DFT results

compound	space group	case	method	remark	result	experimental value
CoP2O6	C2/c	-	r²SCAN	-	largest local spin magnetic moment μ_spin 2.668 μ_B	-
TaB	Fm-3m	-	WC	-	V/N 11.9 A^3/atom	TaB (Cmcm): volume = 11.21 Å³/atom (diffraction)
scandium orthotantalate	P4̄m2	at 2 GPa	GW (G₀W₀@PBE)	-	calculated VBM–CBM gap 3.82 eV	-
In6MoO12	R-3	-	GGA-PBE	doubtful: it includes the strain energy of another functional's geometry	formation energy from the elements -1.60 eV/atom	-
GaIn₂BN₄	P3m1	-	GW (G₀W₀@PBE)	-	calculated E_g (direct) 0.980 eV	-
Ta₂WC₃	C2/m	-1.2% uniaxial strain along [010]	GGA-PBEsol	-	V/N 10.6 A^3/atom	-
trimagnesium diphosphide	Pn3̄m	-	LDA	-	formation energy from the elements -0.45 eV/atom	Mg3P2 (Ia-3): formation enthalpy = -464 kJ/mol, or -0.962 eV/atom (298 K)
rhombohedral barium metatitanate	-	+3% biaxial strain in the (0001) plane	GGA-PBEsol	-	lattice parameter a 5.827 Å; unit-cell parameter c 6.902 Å; volumetric mass density 5.723 g cm⁻³; nearest-neighbor distance averaged over all atoms 2.052 Å; shortest O–neighbor distance in the first coordination shell 1.871 Å; distance from oxygen to the furthest atom in its first coordination sphere 1.871 Å	unstrained BaTiO3 (P4mm): density = 5.9 g/cm³; unstrained BaTiO3 (rhombohedral, R3m): a = 5.656, c = 6.951 Å (hexagonal axes)
germanous chloride	-	freestanding sheet	GGA-PBE	-	lowest zone-centre optic mode frequency (negative when imaginary) 56.42 cm-1	-
In2GaSb2As	Imm2	-	GGA-PBEsol	-	lowest zone-centre optic mode frequency (negative when imaginary) 40.06 cm-1	-
ordered In₀.₂₅Ga₀.₂₅Al₀.₅Sb	Pmm2	-	HSE06@PBE	-	calculated E_g (direct) 1.219 eV	-
β-trisilicon tetranitride	P6₃/m	+1.5% biaxial strain in the (0001) plane	GGA-PBE	-	strain energy 8.032 meV atom⁻¹; mean in-plane stress σ_∥ (positive = tensile) 7.924 GPa	-